MoAu5 (Cmmm) by optB86b-vdW (remark: not the ground state) => net spin moment 0.35 Bohr magnetons per atom
orthorhombic Ti₂TaRu₃ (Cmmm, orthorhombic) by DFT (LDA) (remark: doubtful: it includes the strain energy of another functional's geometry) => heat of formation -0.59 eV atom⁻¹
monoclinic C₂H₄Sb₄ (P2₁/c, monoclinic), +2% equibiaxial strain in (010) by rVV10 => DOS within ~0.4 eV of E_F 0.182 states/eV per atom, energy relative to the unstrained structure 2.247 meV/atom, average in-plane stress (tensile positive) 0.935 GPa
tetragonal Ni₅Pd₂Zn (I4/mmm, tetragonal) by DFT-PBEsol => net spin moment 0.34 Bohr magnetons per atom
trigonal Au₃CuInBi (P3m1, trigonal) by DFT (LDA) (remark: doubtful: it includes the strain energy of another functional's geometry) => heat of formation 0.04 eV atom⁻¹
tetragonal InAlPSb (P4̄m2, tetragonal) by PET-OMAD-S (machine-learned potential) (remark: without LO-TO splitting) => highest Γ-point phonon frequency 371 cm⁻¹
monoclinic Ni₂CuAuSe₈ (C2/m, monoclinic) by optPBE-vdW => calculated E_g 0.00 eV
rhombohedral MoAl₅ (R3̄c, rhombohedral) by HSE12s => V/N 15.1 A^3/atom [experimental value: volume 15.47 Å³/atom (diffraction)]
Co2PtAl4 (R-3m) by DFT-PBEsol => DOS within ~0.2 eV of E_F 0.386 states/eV per atom, polycrystalline shear modulus in the Voigt-Reuss-Hill approximation 96.30 GPa, polycrystalline Young's modulus (Hill) 241.3 GPa, c11 306.5 GPa, c12 102.2 GPa, c13 93.09 GPa
cubic RhCo₂ (Fd3̄m, cubic) by BEEF-vdW => c44 93.18 GPa, maximum site-projected spin moment 1.887 μB, Poisson's ratio (Voigt–Reuss–Hill average) 0.312, polycrystalline longitudinal elastic wave velocity v_l 5.663 km s⁻¹, v_t (polycrystal) 2.962 km s⁻¹, Debye temperature Θ_D from the average sound velocity 426.1 K
TiIrCuIn (F-43m), on the lattice of ZrIrCuIn by DFT-PBEsol => DOS within ~0.2 eV of E_F 0.906 states/eV per atom, ⟨v_F⟩ 2.732 10⁵ m/s, polycrystalline shear modulus in the Voigt-Reuss-Hill approximation 17.71 GPa, polycrystalline Young's modulus (Hill) 50.56 GPa, c11 128.1 GPa, c12 110.3 GPa
trigonal AgCo₄Ni₃ (P3m1, trigonal), -1.5% equibiaxial strain in (0001) by BEEF-vdW => V/N 11.7 A^3/atom
trigonal Pb₂Cd₃SnS₆ (P3m1, trigonal) by M06-SX => calculated smallest valence-to-conduction band gap at the same k-point 1.199 eV
CrPt2Cd (P4/mmm), -1.2% uniaxial strain along [110] by DFT-PBEsol => V/N 15.0 A^3/atom
monoclinic LaYbH₂O₄ (Pm, monoclinic), -1.6% equibiaxial strain in (100) by r²SCAN+rVV10 (remark: 4f levels left out) => energy relative to the unstrained structure 3.819 meV/atom, average in-plane stress (tensile positive) -3.126 GPa
TiNb3Pd12 (P-3m1) by HSE03 => calculated E_g 0.00 eV
CuTi (Pm-3m), on the lattice of CuHf by DFT (r2SCAN) => net spin moment 0.51 Bohr magnetons per atom
trigonal Ta₃TiC₂Pb₂ (P3m1, trigonal) by rev-vdW-DF2 => DOS within ~0.2 eV of E_F 0.454 states/eV per atom
SnPtS4 (P3m1), -3% biaxial strain in the (0001) plane by DFT (LDA) => m_e* 0.52 m_e
Pd2Pb (P63/mmc), -1% biaxial strain in the (0001) plane by DFT-PBEsol => calculated E_g 0.00 eV
triclinic Cd₅S₂Se₂Te (P1, triclinic), Cm-type order, 47% pairs of dissimilar atoms by DFT-PBEsol => V/N 22.2 A^3/atom
tetragonal sodium indate (I4̄2d, tetragonal) by DFT (r2SCAN) => crystallographic density D_x 4.569 g/cm3, mean nearest-neighbor separation 2.131 Å, a-axis length 5.456 Å, cell length c 8.293 Å, avg. NN distance at the O site (4 neighbors) 2.196 Å
trigonal Hg₂Cd₄S₃Se₃ (P3m1, trigonal), +0.8% equibiaxial strain in (0001) by DFT-PBEsol => energy relative to the unstrained structure 0.804 meV/atom, average in-plane stress (tensile positive) 0.712 GPa
monoclinic ordered Mg₀.₂₅Hg₀.₇₅Se (C2/m, monoclinic) by SG4 => V/N 23.1 A^3/atom